With HSE06@PBE, we obtain for tetragonal Ca3PbF8 [P4/mmm] (+1.8% shear strain between [110] and [001]) a calculated band gap of 6.05 eV.
Calculations on cubic Rb2CuSbCl6 [Fm-3m] with LDA yield a conduction-band effective mass of 0.35 m₀.
With PBE, we obtain for tetragonal GaScN2 [P-4m2] an atomic volume of 13.2 A^3/atom.
Calculations on trigonal CdZnTe2 [P3m1] (+1.5% biaxial strain in the (0001) plane) with PBEsol yield a calculated direct band gap of 0.733 eV.
Calculations on PtCo3SnS2 [R-3m] (-1.6% uniaxial strain along [0001]) with PBEsol yield a unit-cell edge length a of 5.204 angstrom, a cell parameter along the c axis of 12.90 angstrom, a volumetric mass density of 9.134 g/cc, an average nearest-neighbor distance ⟨dNN⟩ of 2.268 angstrom, a distance from cobalt to the closest atom in its first coordination shell of 2.130 angstrom and a largest Co–ligand distance in the first coordination shell of 2.130 angstrom.
With RPBE, we obtain for tetragonal ZrSi5N8 [I-4] (on the lattice of GeSi5N8) a calculated band gap of 3.53 eV.
Calculations on spinel CdCr2S4 (on the lattice of MnCr2S4) with PBE yield a largest on-site spin moment of 2.710 Bohr magnetons. In experiments on unstrained CdCr2S4 (normal cubic spinel, Fd-3m), the ordered moment is 3 μB (single crystal, for Cr, 2 K, SQUID magnetometry).
Calculations on orthorhombic PVO4 [Cmmm] with rVV10 yield a D(E) averaged from about 0.4 eV below to about 0.4 eV above EF of 0.312 states/eV per atom and a largest on-site spin moment of 1.361 Bohr magnetons. As measured, PVO4 (Cmcm) has an ordered moment of 0.8 μB (for V, 2 K, neutron powder diffraction).
With MACE-MPA-0+D3(BJ) (machine-learned potential), we obtain for a 2D sheet of Sn2CO2 (+3% biaxial strain in its plane) a strain energy per atom of 11.73 meV per atom and an avg. in-plane σ2D (tension > 0) of 2.521 N/m.
Calculations on orthorhombic CGeSi4 [Imm2] (+1.5% uniaxial strain along [100]) with PBEsol yield a unit-cell edge length a of 3.641 angstrom, a unit cell dimension b of 3.580 angstrom, a cell parameter along the c axis of 15.44 angstrom, a volumetric mass density of 3.251 g/cc, an average nearest-neighbor distance ⟨dNN⟩ of 2.174 angstrom and a distance from germanium to the closest atom in its first coordination shell of 2.323 angstrom.
With PET-OMat-S (machine-learned potential), we obtain for tetragonal Sr2RuNbO6 [P4/mmm] an atomic volume of 13.1 A^3/atom.
With PBE+D3, we obtain for monoclinic Sn4S5Se3 [Cm] (Cm order with 46% unlike pairs) (remark: doubtful: it includes the strain energy of another functional's geometry) an E_rel (reference: Cm ordering, 33% unlike pairs) of -4.588 meV per atom.
Calculations on cubic KNaSbNbO6 [F-43m] (+3% biaxial strain in the (110) plane, other dimensions held) with HSE06@PBE yield a calculated band gap of 3.37 eV.
With PBEsol, we obtain for cubic AgNbO3 a formation energy per atom of -1.86 eV atom⁻¹.
Calculations on tetragonal Co2PtNi9 [P4/mmm] with PET-OMat-S (machine-learned potential) yield a min. optical phonon freq. at Γ (imag. as negative) of 93.33 1/cm.
With PET-MAD-S 1.6 (machine-learned potential), we obtain for hexagonal Ag3Sb [P-6m2] (-1% biaxial strain in the (0001) plane) a strain energy per atom of 1.468 meV per atom and a mean in-plane stress σ∥ (positive = tensile) of -1.209 GPa.